1. YWO4 (I41/a), at 12 GPa: optB88-vdW density of electronic states g(E) within roughly 0.4 eV on either side of the Fermi level 0.627 states/eV per atom
2. Ag4Zn2TiGeTe8 (C2): SevenNet-0 (machine-learned potential) (remark: without LO-TO splitting) highest phonon wavenumber at q = 0 (without LO–TO splitting) 225 cm⁻¹
3. wurtzite-derived BeSiN2, under uniaxial strain of -2.4% in the [010] direction, other dimensions fixed: PET-OMAD-S (machine-learned potential) energy difference ΔE with respect to the unstrained lattice 7.007 meV per atom, uniaxial stress σ (positive in tension) -11.49 GPa
4. CuS (C2/c): PET-MAD-S 1.6 (machine-learned potential) isotropic shear modulus μ (Hill approximation) 21.13 GPa, E_VRH 56.77 GPa, Poisson's ratio (Voigt–Reuss–Hill average) 0.343, longitudinal sound speed in the polycrystalline material 4.260 km s⁻¹, polycrystalline shear wave velocity 2.082 km s⁻¹, θ_D^el 274.7 K
5. CuAuBiSn2 (P3m1): HSE06 bulk modulus B_0 64 GPa
6. Ti (R-3m): GFN1-xTB (tight binding) volume 18.3 Å³ per atom; vs measured: Ti (P63/mmc): volume 17.64 Å³/atom (diffraction)
7. CoPd2PtTe6 (R-3), at 1.5 GPa: SOGGA volume 21.5 Å³ per atom
8. MgAlInPbO6 (R3): PBEsol volume 11.4 Å³ per atom
9. Ga4BAs4Sb (R3m): MACE-MPA-0 (machine-learned potential) c44 29.07 GPa, Poisson's ratio (Voigt–Reuss–Hill average) 0.297, Vickers hardness (empirical model) 4.673 GPa, longitudinal sound speed in the polycrystalline material 4.551 km s⁻¹, polycrystalline shear wave velocity 2.447 km s⁻¹, θ_D^el 286.7 K
10. Cr5Ni (Cmmm): PET-OMat-S (machine-learned potential) (remark: without LO-TO splitting) highest phonon wavenumber at q = 0 (without LO–TO splitting) 302 cm⁻¹
11. zinc-blende Si0.5Ge0.5 (F-43m), uniaxially strained by +2% along [001]: rSCAN reciprocal of the direction-averaged inverse hole effective mass 0.152 m₀, energy difference ΔE with respect to the unstrained lattice 3.248 meV per atom, uniaxial stress σ (positive in tension) 2.485 GPa
12. TiTa4Fe5 (P4/mmm), biaxially strained by -1.2% in the (001) plane: PET-OMat-S (machine-learned potential) energy difference ΔE with respect to the unstrained lattice 3.516 meV per atom, mean biaxial stress (tension positive) -3.382 GPa
13. WAu4 (I4/m): HSE06 (remark: doubtful: it includes the strain energy of another functional's geometry) formation energy per atom 0.52 eV/atom
14. infinite-layer LaNiO2, at 15 GPa: WC density of electronic states g(E) within roughly 0.2 eV on either side of the Fermi level 0.313 states/eV per atom, mean carrier speed at the Fermi energy 4.923 10⁵ m/s, largest on-site spin moment 0.053 Bohr magnetons
15. Ag3Ge (P63/mmc): PET-OMat-S (machine-learned potential) (remark: without LO-TO splitting) highest phonon wavenumber at q = 0 (without LO–TO splitting) 142 cm⁻¹
16. MgZn2Cl6 (C2/m): revM11 theoretical electronic band gap 11.35 eV